Calculated properties

GFN1-xTB (tight binding) run on CuAu-ordered GaAlAs2 (space group P-4m2), at 4 GPa finished: volume = 21.6 Å³/atom
DFT (PBEsol) run on alpha-gallium oxide finished: volume = 9.7 Å³/atom; vs expt.: Ga2O3 (C2/m): volume 10.44 Å³/atom (273 K, diffraction)
SevenNet-0 (machine-learned potential) run on Al2 Ga2 N1 P3 (space group #156) finished: volume = 18.5 Å³/atom
DFT (PBEsol) run on Al2 Cu2 Ni1 Rh1 Zr2 (space group #115) finished: volume = 14.7 Å³/atom
DFT (PBEsol) run on ordered Hf0.5Ti0.5Zn (space group #225) finished: volume = 16.1 Å³/atom
DFT (PBEsol) run on Ge1 Hf1 O8 Zr2 (space group #121) finished: volume = 10.8 Å³/atom
PET-OMAD-S (machine-learned potential) run on F2 La1 S2 Sb1 (space group #31), +0.75% biaxial strain in the (001) plane finished: volume = 19.4 Å³/atom
PET-MAD-S 1.6 (machine-learned potential) run on Ac1 Cs2 La1 S2 Se2 (space group #10) finished: volume = 35.3 Å³/atom
DFT-LDA run on Al1 As2 B1 (space group #25), -1.5% biaxial strain in the (001) plane finished: volume = 17.2 Å³/atom
MS-PBEl run on Cu1 Hf4 N2 Zn1 (space group #187) finished: volume = 15.1 Å³/atom
r2SCAN meta-GGA run on Cu2 Ni1 (space group #139), -1.6% uniaxial strain along [110] finished: volume = 11.0 Å³/atom
DFT (PBEsol) run on IGZO (InGaZnO4) (space group #160), -3% biaxial strain in the (11-20) plane finished: volume = 11.3 Å³/atom
DFT (PBEsol) run on B2 Fe1 Ru1 Sr1 (space group #119) finished: volume = 15.2 Å³/atom
PET-OMat-S (machine-learned potential) run on YCoIrGe2 (space group I-4m2) finished: volume = 17.0 Å³/atom
HSE12s run on Lu1 P1 Pd1 (space group #38) finished: volume = 18.1 Å³/atom
HSE06 hybrid DFT run on ordered BeZnTe0.5Se1.5 (space group #6), +2% biaxial strain in the (100) plane finished: volume = 21.9 Å³/atom
DFT (PBEsol) run on ordered In1.5Al1.5NAs2 (space group #156) finished: volume = 20.8 Å³/atom
PET-MAD-S 1.6 (machine-learned potential) run on Ag1 Ca1 Ga1 Te3 (space group #8) finished: volume = 34.7 Å³/atom
r2SCAN meta-GGA run on ordered In0.2Ga0.8Sb (space group #44) finished: volume = 30.0 Å³/atom
DFT (PBEsol) run on Ag1 Rh1 Y1 Zn1 (space group #216) finished: volume = 17.5 Å³/atom
DFT (PBEsol) run on Ge1 P1 Pd2 Sr1 (space group #107) finished: volume = 18.2 Å³/atom
DFT (PBEsol) run on Al1 As1 In2 P2 (space group #8) finished: volume = 24.5 Å³/atom
HSE06 hybrid DFT run on ordered Zn0.5Cd0.5As2 (space group #10) finished: volume = 20.8 Å³/atom
r2SCAN meta-GGA run on As2 C1 Sc2 Y2 (space group #139) finished: volume = 20.2 Å³/atom